compound, space group, case, method, remark, result, experiment
MnS2, R-3m, -, LDA (VWN), -, calculated energy gap 0.00 eV, MnS2 (Pa-3): band gap 2.0 eV (approximate value quoted from Zhou et al.)
KCdCl2Br, "P4/mmm, tetragonal", -, DFT-r2SCAN, -, lattice parameter a 5.185 Å; cell parameter along the c axis 5.509 Å; ρ_calc 3.390 g cm⁻³; mean NN distance 2.840 Å; avg. distance from K to its 12 NNs 3.744 Å, -
LuAgSSe, "R-3m, rhombohedral", -, optB88-vdW, -, conduction-band effective mass 0.23 m_0, -
Ge2BiSbSe5, "Cm, monoclinic", "under uniaxial strain of +1% in the [100] direction, other dimensions fixed", DFT-r2SCAN, -, lowest zone-centre optic mode frequency (negative when imaginary) -77.50 1/cm, -
CdCo2P2, "I4/mmm, tetragonal", (100)-plane biaxial strain: +0.75%, DFT-HSE06, without LO-TO splitting, highest-frequency Γ mode without LO–TO splitting 509 1/cm, -
MoN, P63/mmc, -2.4% biaxial strain in the (10-10) plane, rMS-RPBEl, -, calculated energy gap 0.00 eV, "unstrained MoN (P63mc): band gap 0 eV (a metal, no gap)"
LiAg3I4, "I-42m, tetragonal", "(001)-plane biaxial strain: +3%, cell clamped out of plane", DFT-HSE06, -, calculated minimum direct energy gap 3.020 eV, -
BiCuOS, "P4/nmm, tetragonal", -, WC, -, calculated minimum direct energy gap 0.628 eV, band gap 1.07 eV (approximate)
ZrSnPt3Se10, "P3m1, trigonal", -, r²SCAN+rVV10+SOC, -, mean atomic volume 22.9 Å³/atom, -
CdPbO3, "R-3, rhombohedral", -, DFT-r2SCAN, -, mean atomic volume 14.0 Å³/atom, -
Cr2Ir, Cmcm, -, PET-OMat-S (machine-learned potential), -, lowest zone-centre optic mode frequency (negative when imaginary) 100.8 1/cm, -
khatyrkite (Al2Cu), -, -, SCAN, doubtful: it includes the strain energy of another functional's geometry, formation energy -0.26 eV atom⁻¹, formation enthalpy -40.2 kJ/mol (θ)
Mg3GeSe4, "I-42m, tetragonal", -, HISS, -, calculated minimum direct energy gap 2.718 eV, -
Li3TaO4, "C2/m, monoclinic", "(001)-plane biaxial strain: +2%, cell clamped out of plane", DFT-HSE06, -, calculated energy gap 4.00 eV, "unstrained Li3TaO4 (alloy, Fm-3m): band gap 4.65 eV"
SiSSe, "Cc, monoclinic", -, DFT-HSE06, -, cell parameter along the c axis 5.917 Å; ρ_calc 3.119 g cm⁻³; mean NN distance 2.187 Å; avg. distance from Si to its 4 NNs 2.211 Å, "SiSSe (phase not stated): density 2.67 g/cm³ (orthorhombic, shock-synthesised, X-ray density)"
Na2InGaTe4, "I-4, tetragonal", -, DFT-r2SCAN, -, directionally averaged hole effective mass (harmonic mean) 0.456 m_0, -
L11 PdAg, -, -, DFT-PBEsol, -, DOS near EF (about ±0.2 eV) 0.471 states/eV per atom; ⟨vF⟩ 6.726 10⁵ m/s; intraband plasma frequency ωp (isotropic average) 6.457 eV; ab-plane unscreened plasma frequency 6.722 eV; Drude plasma energy ħω_p along the c axis 5.892 eV; orientationally averaged ρλ figure of merit 8.851 10⁻¹⁶ Ω m², -
TaRu2Si, "P4/mmm, tetragonal", -, DFT-HSE06, -, calculated energy gap 0.00 eV, -
ordered Sn0.25Si0.25Ge0.5, "R3m, rhombohedral", (0001)-plane biaxial strain: +1.5%, DFT-PBEsol, -, lattice parameter a 4.176 Å; cell parameter along the c axis 20.11 Å; ρ_calc 4.789 g cm⁻³; mean NN distance 2.472 Å; distance from tin to the closest atom in its first coordination shell 2.595 Å; longest Sn–neighbour distance in the first coordination sphere 2.649 Å, -
Ti2PtNiGe2, "R3m, rhombohedral", -, DFT-PBEsol, -, calculated minimum direct energy gap 1.203 eV, -
ordered Sn0.25Ge0.125Si0.625, "P-42m, tetragonal", -, SevenNet-0 (machine-learned potential), -, formation energy 0.10 eV atom⁻¹, -
La4Ni3PtBi4, "P-43m, cubic", -, HISS+SOC, doubtful: the gap is so narrow that the bands may be crossed or inverted, calculated energy gap 0.08 eV, -
ScTiB4, "P6/mmm, hexagonal", periodic 1/1 multilayer, DFT-r2SCAN, -, calculated energy gap 0.00 eV, -
InAl6P6As, "R3m, rhombohedral", -, revPBE0, -, K0 83 GPa, -
Ta2GaC MAX phase, "P63/mmc, hexagonal", +1.2% [1-100] uniaxial strain, OFR2, -, calculated energy gap 0.00 eV, -
NiPd, "R-3m, rhombohedral", -, DFT-HSE06, doubtful, formation energy -0.13 eV atom⁻¹, -
A15 Nb3Rh, -, -, DFT-PBEsol, -, mean atomic volume 16.6 Å³/atom, volume 16.73 Å³/atom (diffraction)
IrAs2, P21/c, on the lattice of CoAs2, DFT-PBEsol, -, calculated energy gap 0.96 eV, "unstrained IrAs2 (arsenopyrite type, P21/c): optical gap 1.0 eV (powder, 298 K, approximate value, diffuse reflectance)"
ordered Hg0.4Cd0.6S, "R3m, rhombohedral", keeping the Hg2Zn3S5 lattice, DFT-r2SCAN, -, lowest zone-centre optic mode frequency (negative when imaginary) -27.03 1/cm, -
WIrCu, "P4/nmm, tetragonal", -, DFT-PBEsol, -, K0 265 GPa, -
Li4CaAs2, "R-3m, rhombohedral", -, PET-OMat-S+D3(BJ) (machine-learned potential), -, K0 45 GPa, -
MgYNi2P2, P-3m1, -, r²SCAN+rVV10, -, mean atomic volume 15.5 Å³/atom, -